First-principles data

compound	symmetry	method	result	measured
LaI2	I4/mmm	r²SCAN+rVV10	volume 36.1 Å³ per atom	volume 35.81 Å³/atom (diffraction)
KGaSe2	I4/mcm	r²SCAN+rVV10	static dielectric constant 8.4	-
LaPSeS3	P21/c	r²SCAN+rVV10	volume 25.2 Å³ per atom	-
YRu2Si2	I4/mmm	DFT (r2SCAN)	density 6.97 g/cm³; energy above competing phases -170 meV/atom; cohesive energy 6.18 eV/atom; states at Fermi level 0.43 per eV per atom	-